Simulation summary

| crystal | space group | case | theory | result | expt. |
|---|---|---|---|---|---|
| TaMo3CN | Cm, #8 | - | r2SCAN | lattice constant a 10.06 Å; cell length b 2.945 Å; c 5.174 Å; mass per unit volume 10.88 g cm⁻³; mean nearest-neighbour distance 2.114 Å; interaxial angle β in the conventional cell 99.80 degrees | - |
| AlIn2Ga3As6 | Cm, #8 | - | PBEsol | lattice constant a 7.103 Å; cell length b 12.30 Å; c 7.119 Å; mass per unit volume 5.180 g cm⁻³; mean nearest-neighbour distance 2.476 Å; interaxial angle β in the conventional cell 109.4 degrees | - |
| Ca7NiPt2O12 | R32, #155 | - | PBE+U | lattice constant a 9.343 Å; c 11.16 Å | - |
| WTiO4 | I-4m2, #119 | under biaxial strain of +1% in the (001) plane | PBE | lattice constant a 3.970 Å; c 8.670 Å; mass per unit volume 7.189 g cm⁻³; mean nearest-neighbour distance 1.987 Å; shortest bond length from W to its first coordination sphere 1.986 Å; distance from W to its farthest first-shell neighbor 2.045 Å | - |
| FeCo3PtNi3 | Pmm2, #25 | +2.4% uniaxial deformation along [010] | PBEsol | lattice constant a 2.526 Å; cell length b 8.281 Å; c 4.345 Å; mass per unit volume 11.03 g cm⁻³; mean nearest-neighbour distance 2.471 Å; shortest bond length from Co to its first coordination sphere 2.450 Å | - |
| YScAlN3 | P3m1, #156 | -2.4% uniaxial deformation along [1-100] | LDA | lattice constant a 3.107 Å; c 7.683 Å; mass per unit volume 5.162 g cm⁻³; mean nearest-neighbour distance 2.145 Å; shortest bond length from Y to its first coordination sphere 2.305 Å; distance from Y to its farthest first-shell neighbor 2.329 Å | - |
| chalcopyrite CuBS2 | - | - | PBEsol | lattice constant a 4.938 Å; c 9.014 Å; mass per unit volume 4.184 g cm⁻³; mean nearest-neighbour distance 2.013 Å; shortest bond length from S to its first coordination sphere 1.938 Å; distance from S to its farthest first-shell neighbor 1.938 Å | a = 5.044, c = 8.947 Å (powder X-ray diffraction) |
| GdZrBi4 | Pnnm, #58 | - | PBE+U | lattice constant a 11.04 Å; cell length b 15.58 Å; c 4.166 Å | - |
| CaFeOS | Cmc21, #36 | under biaxial strain of -1.5% in the (001) plane | PBE | lattice constant a 3.689 Å; cell length b 6.418 Å; c 11.28 Å; mass per unit volume 3.582 g cm⁻³; mean nearest-neighbour distance 2.074 Å; shortest bond length from O to its first coordination sphere 1.883 Å | - |
| TiMn6Ge6 | P6/mmm | - | PBE | lattice constant a 5.088 Å; c 8.106 Å | - |
| Ti4Co5Pt | P4/mmm, #123 | under biaxial strain of +3% in the (001) plane | PBE | lattice constant a 3.117 Å; c 13.92 Å; mass per unit volume 8.360 g cm⁻³; mean nearest-neighbour distance 2.535 Å; shortest bond length from Pt to its first coordination sphere 2.638 Å; distance from Pt to its farthest first-shell neighbor 3.117 Å | - |
| Ta2O5 | Pmm2, #25 | pressurized to 5 GPa | LDA | lattice constant a 3.786 Å; cell length b 7.170 Å; c 6.134 Å; mass per unit volume 8.813 g cm⁻³; mean nearest-neighbour distance 1.916 Å; shortest bond length from O to its first coordination sphere 1.904 Å | Ta2O5 (α, orthorhombic (low)) at ambient pressure: density = 8.3 g/cm³ |
| K2SnTe3 | Cmce, #64 | under biaxial strain of -1.5% in the (010) plane | PBE | lattice constant a 23.04 Å; cell length b 8.863 Å; c 8.696 Å; mass per unit volume 4.338 g cm⁻³; mean nearest-neighbour distance 3.046 Å; shortest bond length from Sn to its first coordination sphere 2.770 Å | K2SnTe3 (Cmce): a = 23.151, b = 8.628, c = 8.654 Å (170 K, diffraction, on the paper's own axes) |
| Ti2Ta2Ru5Al | Amm2, #38 | - | r2SCAN | lattice constant a 3.103 Å; cell length b 4.369 Å; c 21.81 Å; mass per unit volume 11.12 g cm⁻³; mean nearest-neighbour distance 2.642 Å; shortest bond length from Ru to its first coordination sphere 2.613 Å | - |
| Cr3Fe3Ir2 | P-6m2, #187 | - | LDA | lattice constant a 5.080 Å; c 4.005 Å; mass per unit volume 13.13 g cm⁻³; mean nearest-neighbour distance 2.433 Å | - |
| HfNbN2 | C2/m, #12 | -1.2% uniaxial deformation along [100] | PBE | lattice constant a 12.09 Å; cell length b 3.073 Å; c 5.320 Å; mass per unit volume 11.12 g cm⁻³; mean nearest-neighbour distance 2.218 Å; shortest bond length from Hf to its first coordination sphere 2.229 Å | - |